Calculated properties

| crystal | space group | method | E<sub>f</sub> [eV/atom] | expt. |
|---|---|---|---|---|
| glaserite-type Cs<sub>3</sub>NaMo<sub>2</sub>O<sub>8</sub> | - | r²SCAN | -2.27 | formation enthalpy -3000 kJ/mol for Cs3NaMo2O8 (glaserite type, powder, 298.15 K, solution calorimetry in 2 M HNO3) |
| KNaTe | Pnma, No. 62 | r2SCAN+rVV10 | -1.21 | - |
| NaLa<sub>2</sub>OsO<sub>6</sub> | P2<sub>1</sub>/c, No. 14 | r²SCAN | -2.65 | - |
| MgMnF<sub>6</sub> | R-3, No. 148 | r2SCAN+U | -3.05 | - |
| La<sub>2</sub>Cu<sub>2</sub>O<sub>5</sub> | C2/m, No. 12 | r²SCAN | -2.38 | - |
| CrI<sub>2</sub> | C2/m, No. 12 | r2SCAN+U+rVV10 | -0.57 | formation enthalpy -158.2 kJ/mol (monoclinic, 298 K) |
| Li<sub>2</sub>NiW<sub>2</sub>O<sub>8</sub> | P-1, No. 2 | r2SCAN+U | -2.18 | - |
| NdBr<sub>3</sub> | Cmcm, No. 63 | r2SCAN+rVV10 | -2.18 | formation enthalpy -873.4 kJ/mol (powder, 298.15 K, solution calorimetry in HCl) |
| SrPt<sub>4</sub>P<sub>6</sub> | C2/c, No. 15 | r²SCAN | -0.93 | - |
| PdSe2 | P21/c | r2SCAN+rVV10 | -0.31 | - |
| Ca2NiTe4O10Cl2 | P-1 | r2SCAN+U | -1.76 | - |
| Na<sub>3</sub>MoO<sub>3</sub>N | Pmn2<sub>1</sub>, No. 31 | r²SCAN | -1.72 | - |
| BaZn<sub>2</sub>O<sub>3</sub> | Immm, No. 71 | r²SCAN | -2.03 | - |
| Ba3MgSi2O8 | P-3 | r²SCAN | -3.22 | - |
| CsTi2Cl7 | P2/c | r2SCAN+U+rVV10 | -2.04 | - |
| Ag<sub>3</sub>Ge<sub>5</sub>P<sub>6</sub> | I-43m, No. 217 | r²SCAN | -0.05 | - |
| SmPdAs | P6<sub>3</sub>mc, No. 186 | r²SCAN | -1.33 | - |
| elpasolite Cs<sub>2</sub>NaInCl<sub>6</sub> | - | r2SCAN+rVV10 | -2.05 | - |
| Cu2MnSn | Fm-3m | r²SCAN | 0.01 | - |
| ZnZrNb<sub>2</sub>O<sub>8</sub> | P2, No. 3 | r²SCAN | -2.91 | - |
| α-Mg<sub>2</sub>C<sub>3</sub> | - | r²SCAN | 0.06 | formation enthalpy 79.5 kJ/mol (298 K) |
| CaMnTi2O6 | P42mc | r2SCAN+U | -3.13 | - |
| CoMo<sub>2</sub>S<sub>4</sub> | C2/c, No. 15 | r²SCAN | -0.76 | - |
| triclinic CoV<sub>2</sub>O<sub>6</sub> | - | r2SCAN+U | -2.12 | - |